First-principles data

Calculations on CrB4 in Immm, orthorhombic with PBEsol+DMFT yield a maximum dynamically screened moment of a d shell in the paramagnetic state of 0.000 μ_B, a largest unscreened (instantaneous) d-shell local moment of 1.779 μ_B and a quasiparticle mass enhancement of 1.107.

Calculations on La2Y2Sn2O in I4/mmm, tetragonal with DFT (PBEsol) (remark: without LO-TO splitting) yield an ω_max(Γ) of 375 cm⁻¹.

Calculations on Al3As2Sb in Cmc2_1, orthorhombic with DFT-LDA yield a harmonic mean of the directional hole effective masses of 0.253 m0.

With HSE06 hybrid DFT, we obtain for W6MoRh in Cmmm, orthorhombic a bulk elastic modulus of 315 GPa.

With AM05, we obtain for TaNbRh2Pt2Zn2 in C222, orthorhombic an average volume per atom of 14.6 A^3/atom.

With rVV10, we obtain for AsSe2 in C2/m, monoclinic a theoretical E_g^dir of 0.684 eV.

With GW (G₀W₀@HSE06), we obtain for ZnCdSSe in Cm, monoclinic a theoretical E_g^dir of 2.547 eV. Experimentally, Cd0.5Zn0.5S0.5Se0.5 (wurtzite, P63mc) has a band gap of 2.43 eV (film, 300 K, optical transmission).

Calculations on Cu2HgSnS4 in I-42m, tetragonal with r2SCAN meta-GGA yield an average volume per atom of 21.3 A^3/atom.

With HSE06 hybrid DFT, we obtain for CoIn2Cu in P4/mmm, tetragonal (remark: not the ground state; doubtful: it relaxed to a cell whose proportions differ from the given one's by over 8%) a D(E) averaged from about 0.2 eV below to about 0.2 eV above E_F of 0.336 states/eV per atom, a spin polarization near the Fermi level of -24.69 % and a maximum spin magnetic moment on a single atom of 1.975 μ_B.

With DFT (PBEsol), we obtain for Ni3AgAu2In6 in R-3, rhombohedral (biaxially strained by +4.5% in the (0001) plane, cell otherwise fixed) a theoretical electronic band gap of 0.00 eV.

Calculations on Mg3TaIr4 in P4/mmm, tetragonal with SevenNet-0 (machine-learned potential) (remark: without LO-TO splitting) yield an ω_max(Γ) of 312 cm⁻¹.

Calculations on Mg2ZnBe3As3H3 in R3 with DFT-LDA (remark: doubtful: it includes the strain energy of another functional's geometry) yield an alloy formation enthalpy from the P3m1 parent compounds MgBeAsH and ZnBeAsH of 11.80 meV per atom.

Calculations on Li2TaNbSe6 in R3 with DFT (PBEsol) yield a CBM effective mass of 0.36 m0.

With rVV10, we obtain for PtSeTe in P-3m1, trigonal a wavenumber of the lowest-lying optical phonon at the Brillouin zone centre (negative if imaginary) of 34.35 cm⁻¹.

With r2SCAN meta-GGA, we obtain for K5AuI2Br2 in Cm, monoclinic an average volume per atom of 39.7 A^3/atom.

Calculations on Na3TeO3F3 in R3, rhombohedral (at p = 6 GPa) with DFT (PBEsol) (remark: without LO-TO splitting) yield an ω_max(Γ) of 798 cm⁻¹.

Calculations on Hf4SnPbAs6 in I-42m, tetragonal (+1.6% isotropic strain within the (100) plane) with DFT (PBEsol) yield a c-axis length of 16.63 Å, a mass density of 10.06 g/cm3, a ⟨d_NN⟩ of 2.762 Å, a shortest Sn nearest-neighbour distance of 2.689 Å, a largest Sn–ligand distance in the first coordination shell of 3.026 Å and an out-of-plane strain normal to (100) of -0.547 %.

Calculations on Cd2Zn3S4Te in R3m, rhombohedral with r2SCAN meta-GGA yield a formation energy from the elements of -0.77 eV/atom.

With r2SCAN meta-GGA, we obtain for CsKSe in P4_2/mmc, tetragonal (using the CsKS cell parameters) a wavenumber of the lowest-lying optical phonon at the Brillouin zone centre (negative if imaginary) of 44.14 cm⁻¹.

With DFT (PBEsol), we obtain for NaCl-type InTe (biaxially strained by +2.4% in the (111) plane, cell otherwise fixed) a D(E) averaged from about 0.2 eV below to about 0.2 eV above E_F of 0.499 states/eV per atom, a ⟨v_F⟩ of 9.380 10⁵ m/s, an E_strain of 10.55 meV per atom and a direction-averaged in-plane stress σ_ip (positive for tension) of 2.279 GPa.

Calculations on Y4SbP2Se in P2/m, monoclinic with BEEF-vdW yield a formation energy from the elements of -1.59 eV/atom.

With DFT (PBEsol), we obtain for NbRhAl2 in P4/mmm an average volume per atom of 14.7 A^3/atom.

Calculations on MgZnO2 in P4/mmm (-1% uniaxial strain along [110]) with PBEsol+D3(BJ) yield an average volume per atom of 9.3 A^3/atom.

With v2-sregTM, we obtain for PtAu in P4/mmm, tetragonal (m/n superlattice, m = 1, n = 1) a D(E) averaged from about 0.4 eV below to about 0.4 eV above E_F of 0.934 states/eV per atom, a ħω_p (directional average) of 6.935 eV, an unscreened plasma energy in the basal plane of 7.150 eV, an ω_p ∥ c of 6.483 eV, a ρ_0λ averaged over transport directions of 7.923 10⁻¹⁶ Ω m² and an in-plane ρ_0 × λ (⊥ c) of 7.254 10⁻¹⁶ Ω m².